Q: What does GGA-PBE give for monoclinic Pt2Ni3Cu5 in C2/m (-3% [100] uniaxial strain) (remark: doubtful)?
A: The electronic density of states near the Fermi level (within about 0.2 eV) is 0.644 states/eV per atom.

Task: estimate the GGA-PBEsol result for orthorhombic PdZnPb8 in C222 (under biaxial strain of +2.4% in the (010) plane, other dimensions fixed).
Answer: mean nearest-neighbour distance 2.915 Å, shortest Pb nearest-neighbour distance 2.891 Å and distance from lead to the furthest atom in its first coordination sphere 3.042 Å

Task: estimate the GGA-PBE result for cubic CsW2N6 in Fd-3m (P = 5 GPa).
Answer: electronic density of states near the Fermi level (within about 0.4 eV) 0.973 states/eV per atom

Task: estimate the GGA-PBEsol result for RbBr in P63/mmc.
Answer: softest optical mode frequency at q = 0 (negative if unstable) 31.77 1/cm, mean electronic dielectric constant ε_∞ 2.201, isotropically averaged refractive index n(λ → ∞) 1.484 and birefringence Δn (n_e − n_o) 0.050
Experiment gives RbBr (Fm-3m) an electronic permittivity of 2.34 (298 K) and a refractive index of 1.553 (powder, at 589 nm, grain immersion in white light).

Q: What does GGA-PBEsol give for monoclinic LiCrS2 in C2/m?
A: The E_form is -1.03 eV/atom.

Q: What does r²SCAN+D3(BJ) give for monoclinic In5Ga3Se5S3 in Pm (under biaxial strain of +1% in the (001) plane)?
A: The theoretical minimum direct band gap is 0.897 eV.

Q: What does DFT-LDA give for Hf3SnO8 in Amm2 (+3.6% biaxial strain in the (001) plane)?
A: The distance from tin to the furthest atom in its first coordination sphere is 2.108 Å and the relative change in the (001) interplanar spacing is -1.471 %.

Task: estimate the GGA-PBE result for trigonal InCuSnBi in P3m1.
Answer: electronic density of states near the Fermi level (within about 0.2 eV) 0.509 states/eV per atom and Fermi-surface average of v_F 8.292 10⁵ m/s

Q: What does GGA-PBEsol give for B1 lanthanum monophosphide?
A: The ρ is 5.274 g/cm³, the mean nearest-neighbour distance is 2.991 Å, the lattice parameter a is 5.981 Å and the ⟨d_NN⟩ (P site, 6-fold coordination) is 2.991 Å.
As measured, LaP (Fm-3m) has a density of 5.22 g/cm³ and a = 6.013 Å (NaCl type).

Q: What does GGA-PBEsol give for orthorhombic Mg2ZnO3 in Immm (under biaxial strain of -2.4% in the (010) plane)?
A: The distance from zinc to the furthest atom in its first coordination sphere is 2.158 Å and the relative change in the (010) interplanar spacing is 2.061 %.

Q: What does revPBE give for SC16 gallium monoarsenide (P = 2 GPa) (remark: doubtful)?
A: The softest optical mode frequency at q = 0 (negative if unstable) is 62.82 1/cm.

Task: estimate the GGA-PBEsol result for orthorhombic Co3Ag in Pmmm (under biaxial strain of -3% in the (001) plane).
Answer: lattice parameter a 2.520 Å, b-axis lattice constant 3.358 Å, c 5.606 Å, ρ 9.966 g/cm³, mean nearest-neighbour distance 2.402 Å and shortest Ag nearest-neighbour distance 2.520 Å

Task: estimate the GGA-PBE result for a 2D form of TiVO4 (+0.75% in-plane uniaxial strain perpendicular to the shortest lattice vector).
Answer: magnetization M 0.17 μB per atom

Q: What does GGA-PBEsol give for mullite-type Bi2Al4O9 (+2.25% [001]/[010] shear strain)?
A: The mean nearest-neighbour distance is 1.857 Å, the shortest O nearest-neighbour distance is 1.746 Å and the distance from oxygen to the furthest atom in its first coordination sphere is 2.166 Å.

Q: What does WC give for CrTiCN in Cm (+2.4% biaxial strain in the (001) plane)?
A: The theoretical band gap is 0.00 eV.

Q: What does MACE-MPA-0 (machine-learned potential) give for monoclinic hafnium zirconate in Pc (under biaxial strain of +2.25% in the (010) plane)?
A: The average volume per atom is 11.9 A^3/atom.